Computed values

When SiC [R-3m] is calculated with rev-vdW-DF2, the formation energy from the elements is 0.46 eV atom⁻¹. When SiC (phase not stated) is measured, the formation enthalpy is -15 kcal/mol (298 K).
When hexagonal GaN (on the lattice of AlN) is calculated with LDA, the elastic modulus C33 is 500.9 GPa, the elastic modulus C44 is 93.37 GPa, the ν_VRH is 0.339, the polycrystalline P-wave velocity is 8.064 km s⁻¹, the S-wave velocity of the polycrystalline material is 3.981 km s⁻¹ and the Debye temperature (elastic) is 614.5 K. Experiment gives unstrained GaN (P63mc) a C44 of 105 GPa (single crystal, 300 K), a Poisson's ratio of 0.183 (298 K), a longitudinal speed of sound of 7.8 km/s (from the single-crystal elastic constants) and a transverse speed of sound of 4.44 km/s (from the single-crystal elastic constants). Experiment gives unstrained GaN (wurtzite, P63mc) a C33 of 398 GPa and a Debye temperature of 600 K.
We ran SevenNet-l3i5 (machine-learned potential) on rhombohedral Zr₃Si₃N₈ [No. 146] and found that its B0 is 154 GPa.
When HfTi3 [P4/mmm] (+6.75% shear strain between [110] and [001]) is calculated with BLYP (remark: without LO-TO splitting), the ω_max(Γ) is 211 cm^-1.
We ran rVV10 on WTe3O12 [Pmm2] and found that its formation energy from the elements is -1.00 eV atom⁻¹.
We ran revPBE on cubic Mn₃GaN [No. 221] and found that its magnetic moment is 0.58 μB/atom.
We ran LDA on tetragonal AlNbO₄ [No. 115] (at 10 GPa) (remark: doubtful) and found that its harmonic average of the effective mass of holes over crystal directions is 1.051 m0.
We ran rev-vdW-DF2 on TaMo2ReS8 [Pmm2] and found that its average electron effective mass is 0.65 m0.
When KCdSb [P4/nmm] (+2% biaxial strain in the (001) plane) is calculated with WC (remark: without LO-TO splitting), the ω_max(Γ) is 147 cm^-1.
When monoclinic Pb₂MoO₅ [No. 12] is calculated with LDA, the cell volume per atom is 15.9 Å^3/atom. Experimentally, it has a volume of 17.19 Å³/atom (293 K, diffraction).
When tetragonal CuAlO₂ [No. 99] is calculated with LDA, the cell volume per atom is 10.1 Å^3/atom. In experiments on CuAlO2 (R-3m), the volume is 10.04 Å³/atom (diffraction).
We ran r2SCAN on Ag2In [P63/mmc] and found that its cell volume per atom is 19.1 Å^3/atom.
When GeSi5C6 [P31m] (-0.5% biaxial strain in the (10-10) plane) is calculated with HSE06, the computed smallest valence-to-conduction band gap at the same k-point is 3.251 eV.
When a sheet of Sn4S5Se3 is calculated with HSEsol, the computed smallest valence-to-conduction band gap at the same k-point is 1.753 eV.
When rhombohedral ZnAl [No. 166] is calculated with PBE+D3 (remark: doubtful: the result may have an error that comes from the set-up or the analysis; without LO-TO splitting), the ω_max(Γ) is 284 cm^-1.
We ran PBE on monoclinic Co₄NiSi₁₀ [No. 12] (-0.8% uniaxial strain along [001]) and found that its cell parameter a is 12.60 Å, its length of lattice vector b is 3.808 Å, its lattice constant c is 9.281 Å, its crystal density is 4.951 g/cc, its mean nearest-neighbour distance is 2.310 Å and its d_min(Si–first shell) is 2.295 Å.
When rhombohedral MgSnN₂ [No. 160] is calculated with revPBE+D3(BJ), the B0 is 116 GPa.
We ran PET-MAD-S 1.6 (machine-learned potential) on hexagonal Zr₃Al₃C₅ [No. 194] (+1% biaxial strain in the (0001) plane) and found that its E_strained − E_unstrained is 3.459 meV/atom and its direction-averaged in-plane stress σip (positive for tension) is 4.470 GPa.
When orthorhombic V₃Mn₃Sn₂ [No. 38] (-1.6% biaxial strain in the (001) plane) is calculated with PBEsol, the cell parameter a is 4.285 Å, the length of lattice vector b is 5.441 Å, the lattice constant c is 9.570 Å, the crystal density is 8.263 g/cc, the mean nearest-neighbour distance is 2.455 Å and the d_min(Mn–first shell) is 2.343 Å.
When a sheet of NbS2 is calculated with PBE, the lowest optical phonon frequency at Γ (imaginary shown as negative) is 205.4 cm^-1.
We ran r2SCAN+D3(BJ) on BiSbTe3 [P3m1] and found that its cell parameter a is 4.337 Å, its lattice constant c is 31.12 Å, its crystal density is 7.013 g/cc, its mean nearest-neighbour distance is 3.064 Å, its d_min(Sb–first shell) is 3.008 Å and its longest center-to-vertex distance in the Sb coordination polyhedron is 3.173 Å.
When trigonal ordered Sc₀.₅In₀.₅N [No. 164] is calculated with HSE06, the computed bandgap is 1.78 eV.
We ran PET-OMAD-S+D3(BJ) (machine-learned potential) on Sc3In2N5 [R-3m] (-1% uniaxial strain along [0001]) and found that its cell volume per atom is 11.4 Å^3/atom.
We ran SevenNet-l3i5 (machine-learned potential) on trigonal ordered HgS₀.₇₅Se₀.₂₅ [No. 156] and found that its elastic modulus C44 is 11.25 GPa, its ν_VRH is 0.374, its polycrystalline P-wave velocity is 2.972 km s⁻¹, its S-wave velocity of the polycrystalline material is 1.332 km s⁻¹ and its Debye temperature (elastic) is 147.3 K.
We ran PET-OMAD-S (machine-learned potential) on tetragonal NbP [No. 109] (-3% uniaxial strain along [110], other dimensions held) and found that its E_strained − E_unstrained is 18.59 meV/atom and its uniaxial stress (+ tensile, − compressive) is -13.22 GPa.
We ran GFN1-xTB (tight binding) on orthorhombic Co₃RuSi₈ [No. 47] and found that its modulus of rigidity (Hill average) is 36.77 GPa and its Young's modulus (Voigt–Reuss–Hill average) is 102.5 GPa.
When zinc-blende MgSe is calculated with PBEsol, the modulus of rigidity (Hill average) is 15.08 GPa, the Young's modulus (Voigt–Reuss–Hill average) is 40.94 GPa, the elastic modulus C11 is 59.11 GPa, the elastic modulus C12 is 42.43 GPa and the elastic modulus C44 is 22.40 GPa.
We ran PBEsol on HfTi3O8 [C2/m] (-1.5% uniaxial strain along [010]) and found that its cell volume per atom is 10.8 Å^3/atom.
When Pb6S3SeTe2 [C2/m] is calculated with PBE, the cell volume per atom is 30.2 Å^3/atom.
When rhombohedral Hf₃Mo₃Sn₂ [No. 155] (+1.2% biaxial strain in the (11-20) plane) is calculated with r2SCAN, the cell volume per atom is 19.0 Å^3/atom.
When trigonal PbZnS₂ [No. 156] (on the lattice of PbZnSe2) is calculated with rev-vdW-DF2, the computed bandgap is 0.89 eV.
We ran TPSS on Pb3C2Ge [P3m1] (remark: doubtful: it includes the strain energy of another functional's geometry) and found that its formation energy from the elements is 1.17 eV atom⁻¹.